When GeSi2N4 (space group Pm) (-2% (100) biaxial strain) is calculated with PBEsol, the volume is 10.8 Å³/atom. We ran PBEsol on BaHfZn2 (space group P4/mmm) (under uniaxial strain of +1% in the [110] direction) and found that its density of states within about 0.2 eV of the Fermi level is 0.646 states/eV per atom, its mean Fermi velocity is 4.058 10⁵ m/s, its energy relative to the unstrained cell is 0.680 meV/atom and its uniaxial stress, positive in tension is 0.845 GPa. We ran PBEsol on scandium orthoaluminate (space group I4/mcm) and found that its volume is 9.3 Å³/atom. As measured, ScAlO3 (Pnma) has a volume of 9.30 Å³/atom (diffraction). We ran PBE+D3(BJ) on WMo3S4Se4 (space group P3m1) (+1.5% uniaxial strain along [11-20]) and found that its mean transverse strain is -0.277 %.